W2NiP3 (100) in C2/m, slab thickness = 6.1 Å
functional: PBEsol
surface energy: 2.61 J/m²

Sr2Pd3InGe4 in C222, Al substituting for Ge (site 2 of 3), 1 in 12
functional: PET-OMat-S (machine-learned potential)
substitution energy: -0.30 eV

Ca2ScPt7P3 in I-4m2, neutral Pt monovacancy (V_Pt) (site 1 of 4), 26-atom supercell
functional: PBEsol
density of states within about 0.4 eV of the Fermi level: 0.348 states/eV per atom

SrMgAg in P4/nmm
functional: HSE06
remark: doubtful: it includes the strain energy of another functional's geometry
energy of formation: -0.21 eV per atom

Rh6Zn5B (001) in Immm, slab thickness = 18.4 Å
functional: PBEsol
surface energy: 1.83 J/m²

UFeSi in Pnma, Co substituting for Fe (Co_Fe), site fraction 1/8
functional: PBEsol
lattice constant a: 7.193 Å
lattice constant b: 3.877 Å
lattice constant c: 6.362 Å
mean distance from the doped site to its 4 nearest neighbours: 2.328 Å
change in volume per atom: 0.142 %

Y2Cu3AlGa in Cm
functional: LDA
volume: 16.9 Å³ per atom

α-GeSe in Pnma
functional: HSE06
theoretical widest gap near the Fermi level: 1.350 eV
theoretical gap between filled and empty levels: 1.350 eV
experiment: band gap 1.0 eV (single crystal, optical absorption)